Simulation summary

rhombohedral SrGeBr [R-3m] was studied in PET-MAD-S 1.6 (machine-learned potential), where its arithmetic mean of the Voigt and Reuss shear moduli equals 11.04 GPa, its Hill-averaged Young's modulus equals 27.75 GPa, its second-order elastic constant C11 equals 55.29 GPa, its second-order elastic constant C12 equals 19.18 GPa, its second-order elastic constant C13 equals 8.52 GPa and its second-order elastic constant C33 equals 18.16 GPa. Within DFT (PBEsol), tetragonal In3GaBi4 [I-42m] (remark: doubtful: two programs disagree under PBEsol; metallic, and in good metals electrons carry most of the heat; the lattice part leaves out scattering by electrons, so may be too high) is found to have a Tr(κ_L)/3 at 300 K of 3.899 W/m-K, a κ_L (⊥ c, 300 K) of 4.145 W/m-K, a lattice contribution to the c-axis thermal conductivity at 300 K of 3.406 W/m-K and an average κ_L at 300 K (isotopically pure) of 3.901 W/m-K. Within DFT (PBEsol), orthorhombic Mo4Pt3Cu [Cmm2] is found to have a DOS within ~0.2 eV of E_F of 0.637 states/eV per atom, an arithmetic mean of the Voigt and Reuss shear moduli of 127.7 GPa, a Hill-averaged Young's modulus of 333.5 GPa, an isotropic Poisson ratio (VRH) of 0.305, a polycrystalline P-wave velocity of 5.562 km s⁻¹ and a polycrystalline shear wave velocity of 2.944 km s⁻¹. monoclinic Al5N3As2 [Cm] was studied in DFT (PBEsol), where its DOS within ~0.2 eV of E_F equals 0.089 states/eV per atom. Ta2O5 [C2/m] (-1% biaxial strain in the (100) plane) was studied in DFT (PBEsol), where its E_strain equals 1.509 meV per atom and its mean biaxial stress (tension positive) equals -1.357 GPa. Within HSE06 hybrid DFT, orthorhombic BaSr3SnGe3 [Pmm2] (remark: without LO-TO splitting) is found to have a top zone-centre optical mode of 191 1/cm. Within r²SCAN-L, hexagonal W3V2C5 [P-6m2] is found to have an atomic volume of 10.1 Å3/atom. orthorhombic Sc2Co3PtAg2 [Fmmm] was studied in PBEsol+DMFT, where its largest local d moment surviving at long times in the paramagnet equals 0.841 Bohr magnetons, its largest instantaneous d-shell moment m_inst equals 1.573 Bohr magnetons and its QP mass enhancement equals 2.520. Within PET-OMAD-S (machine-learned potential), monoclinic BaScAuTe3 [P2_1/m] (remark: without LO-TO splitting) is found to have a top zone-centre optical mode of 227 1/cm. rhombohedral Sc2GeS [R-3m] was studied in PET-MAD-S 1.6 (machine-learned potential), where its bulk modulus B equals 80 GPa. Within DFT (PBEsol), ZnHOF [R3m] (started as R3m) is found to have a static dielectric constant κ of 7.8. post-perovskite CaSnO3 was studied in DD-PBE0, where its theoretical smallest direct gap equals 4.824 eV. Within DFT (PBEsol), zinc-blende GaSb [F-43m] (+2.4% shear strain between [001] and [110]) (remark: without LO-TO splitting) is found to have a top zone-centre optical mode of 222 1/cm. In the lab, GaSb (F-43m) shows a highest zone-centre phonon of 226 cm⁻¹ (by Raman scattering, on a bulk sample). CaAg2Te2 [P-3m1] was studied in DFT-LDA, where its ΔH_f equals -0.66 eV per atom. Within DFT (PBEsol), cubic YMnF6 [Fm-3m] is found to have a ΔH_f of -3.21 eV per atom. orthorhombic KAlSeTe [I2_12_12_1] was studied in r²SCAN+D4 (remark: doubtful: it includes the strain energy of another functional's geometry), where its ΔH_f equals -1.08 eV per atom. Within r2SCAN meta-GGA, orthorhombic TaH [Cccm] is found to have a lattice parameter along the a axis of 3.500 Å, a lattice parameter b of 4.789 Å, a unit cell dimension c of 4.865 Å, a D_calc of 14.82 g/cc and a mean nearest-neighbor separation of 1.918 Å. Measurements on TaH (phase not stated) find a density of 15.1 g/cm³ (given as specific gravity). Within DFT (PBEsol), tetragonal Ca2La4Hf2ON [I4/mmm] (remark: without LO-TO splitting) is found to have a top zone-centre optical mode of 416 1/cm. Within PET-MAD-S 1.6 (machine-learned potential), orthorhombic AgLaY [Cmcm] is found to have a bulk modulus B of 38 GPa. orthorhombic InGaB2As4 [Amm2] was studied in r2SCAN meta-GGA, where its atomic volume equals 19.2 Å3/atom. Within HSE06@PBE, trigonal InAlN2 [P3m1] (+1.5% uniaxial deformation along [0001]) is found to have a theoretical E_gap of 1.91 eV. As measured, Al0.5In0.5N (alloy, wurtzite, P63mc) has an optical gap of 2.56 eV (film, sputtered on sapphire, degenerate n-type 10^20-10^21 cm-3, Burstein-Moss shifted). Within MACE-MPA-0 (machine-learned potential), orthorhombic In3AlSb3As [Pmm2] is found to have a ΔH_f of -0.15 eV per atom. AlInGaBAs4 [Pm] was studied in DFT-LDA, where its lowest Γ-point phonon frequency excluding acoustic modes (imaginary reported as negative) equals 53.52 1/cm. Within DFT (PBEsol), monoclinic RbTlHgS2 [P2/c] is found to have a mean electronic dielectric constant ε_∞ of 5.297 and a n_∞ (orientational average) of 2.301. tetragonal Nb2VRh [P4/mmm] ((001) plane strained biaxially by +1.5%) was studied in PET-OMAD-S (machine-learned potential), where its atomic volume equals 15.7 Å3/atom. Within PBEsol+D3(BJ), GeSe2 [C2221] (remark: doubtful: it relaxed to a cell whose proportions differ from the given one's by over 8%) is found to have an atomic volume of 27.0 Å3/atom. Within HSE06 hybrid DFT, orthorhombic TiTaGe2 [Pmmm] is found to have a ΔH_f of -0.33 eV per atom. tetragonal CoAl3 [P4/mmm] was studied in BEEF-vdW, where its second-order elastic constant C13 equals 69.59 GPa, its second-order elastic constant C33 equals 149.6 GPa, its second-order elastic constant C44 equals 9.35 GPa and its isotropic Poisson ratio (VRH) equals 0.373. Within PBEsol on HSE06 bands with spin–orbit coupling, orthorhombic Ge2N2O [Imm2] ((001) plane strained biaxially by -0.8%) is found to have a 300 K electron mobility averaged over x, y and z of 212.2 cm2/V·s, a mean mobility of electrons parallel to the strained plane at T = 300 K of 208.1 cm2/V·s and an electron mobility μ_e normal to the strain plane at 300 K of 220.4 cm2/V·s. Within DFT (PBEsol), hexagonal AlB2 [P6/mmm] is found to have a DOS within ~0.4 eV of E_F of 0.124 states/eV per atom. Within optB86b-vdW, SrMgTaPt2 [I-4m2] is found to have a DOS within ~0.2 eV of E_F of 1.020 states/eV per atom. tetragonal AgPdCuSn [I-4m2] was studied in HSE06 hybrid DFT, where its ΔH_f equals -0.25 eV per atom.